With r2SCAN, we obtain for ThLaB2N2 (space group Amm2, no. 38) a calculated band gap of 0.00 eV.
With r2SCAN, we obtain for SnHgBi2F5 (space group P-1, no. 2) a calculated band gap of 0.00 eV.
When Sb2S3 (stibnite, Pnma) is measured, the band gap is 1.72 eV. With HSE06, we obtain for antimony trisulfide (space group P21/m, no. 11) a calculated band gap of 1.47 eV.
Calculations on barium thorate (space group Imma, no. 74) with HSE06 yield a calculated band gap of 5.11 eV.
Experimentally, CdSiP2 (I-42d) has a band gap of 2.2 eV. Calculations on cadmium silicon phosphide (space group I-42d, no. 122) with DD-r2SCANH with spin-orbit coupling yield a calculated band gap of 2.06 eV.
Calculations on Na6OSe2 (space group I4/mmm, no. 139) with HSE06+D3 yield a calculated band gap of 2.84 eV.
With DD-r2SCANH with spin-orbit coupling, we obtain for Cd2HgBr6 (space group P-31m, no. 162) a calculated band gap of 3.93 eV.
Calculations on YCsTe2 (space group R-3m, no. 166) with HSE06 yield a calculated band gap of 1.95 eV.
Calculations on TlHF2 (space group I4/mcm, no. 140) with r2SCAN yield a calculated band gap of 3.85 eV.
With HSE06, we obtain for double perovskite WZnCa2O6 a calculated band gap of 4.69 eV.
Experiment gives BaAu5 (P6/mmm) a band gap of 0 eV (a metal, no gap). With r2SCAN, we obtain for BaAu5 (space group P6/mmm) a calculated band gap of 0.00 eV.
Experiment gives Ti3Sb (Pm-3n) a band gap of 0 eV (A15, a metal, no gap). Calculations on Ti3Sb (space group Pm-3n) with r2SCAN yield a calculated band gap of 0.00 eV.
Calculations on LuRbO2 (space group I-42d, no. 122) with HSE06 yield a calculated band gap of 4.39 eV.
With HSE06, we obtain for HfSeS2 (space group Pm, no. 6) a calculated band gap of 1.07 eV.
With HSE06, we obtain for Ta4HgMg7O18 (space group P3, no. 143) a calculated band gap of 4.28 eV.
With GW (G₀W₀@r2SCAN), we obtain for neodymium dititanate (space group P21, no. 4) (start: r²SCAN) (remark: 4f levels left out) a calculated band gap of 4.93 eV.
Calculations on SnCrO2F (space group P4mm, no. 99) with HSE06 yield a calculated band gap of 2.52 eV.
Calculations on NaSrBN2 (space group Aem2) with r2SCAN yield a calculated band gap of 2.80 eV.
Calculations on cesium lead fluoride (space group R3c, no. 161) with r2SCAN yield a calculated band gap of 4.13 eV.
With r2SCAN+rVV10, we obtain for Na2PdAs2 (space group Cmcm) a calculated band gap of 0.29 eV.
With r2SCAN, we obtain for YGe2OBr3 (space group P-3m1, no. 164) a calculated band gap of 0.95 eV.
Calculations on Be2GeO4 (space group R-3) with HSE06 yield a calculated band gap of 6.25 eV.
Calculations on SnHf2GeTe2 (space group P-4m2, no. 115) with r2SCAN+rVV10 yield a calculated band gap of 0.00 eV.
Calculations on AgPo2 (space group Pa-3, no. 205) with r2SCAN yield a calculated band gap of 0.00 eV.
Calculations on potassium hexafluorostannate (space group P-3m1, no. 164) with HSE06 yield a calculated band gap of 7.86 eV.
With r2SCAN+rVV10, we obtain for Na3LiPb (space group R3m) a calculated band gap of 0.00 eV.
In experiments on BiB3O6 (C2), the band gap is 4.55 eV (single crystal). Calculations on orthorhombic bismuth triborate with HSE06 yield a calculated band gap of 5.37 eV.
In the lab, Zn2BO4H (P21) shows a band gap of 5.33 eV (powder, 295 K, diffuse reflectance). With DD-RSH-CAM with spin-orbit coupling, we obtain for Zn2BO4H (space group P21, no. 4) a calculated band gap of 7.59 eV.
With HSE06, we obtain for CsBrF (space group I4/mmm, no. 139) a calculated band gap of 3.74 eV.
Calculations on Ca4PdN3 (space group Amm2) with r2SCAN+rVV10 yield a calculated band gap of 0.00 eV.
With an optimally tuned hybrid with spin-orbit coupling, we obtain for TaHgF6 (space group C2/m, no. 12) a calculated band gap of 7.52 eV.
With PBEsol, we obtain for Mg2Ga2Al (space group P4/mbm) a calculated band gap of 0.00 eV.